DFT results

Formula; Symmetry; System; Theory; Result; measured
orthorhombic Ti3SrBa2O9; Cmmm; -; GLLB-SC; calculated energy gap 3.78 eV; -
orthorhombic WTiSi4; F222; -; DFT-PBE; near-Fermi-level density of states (DOS, window half-width ≈ 0.2 eV) 0.324 states/eV per atom; -
β-copper(I) tetraiodomercurate(II); I-42m; -1.2% uniaxial strain along [110]; DFT-HSE06; calculated direct gap Eg,dir 1.647 eV; Cu2HgI4 (I-42m): band gap 1.96 eV (film, optical measurement)
rhombohedral Ga7Te10; R32; -1.2% uniaxial strain along [1-100]; DFT-r2SCAN; calculated energy gap 1.15 eV; -
FeCr3O7; R-3; -; PBE+U; largest atomic spin magnetic moment 4.210 Bohr magnetons; -
cubic Ni6PtMn; Fm-3m; -; PET-OMat-S (machine-learned potential); "longitudinal wave velocity of the polycrystalline aggregate 5.480 km s⁻¹; shear sound speed (polycrystalline) 2.921 km s⁻¹; Debye characteristic temperature from elastic data 427.4 K"; -
orthorhombic NbTaNa2O6; Pmm2; -; MACE-MPA-0 (machine-learned potential); V/N 12.9 A^3/atom; -
monoclinic Ni2SrS3O9; P21; -; PBE+U; V/N 14.1 A^3/atom; -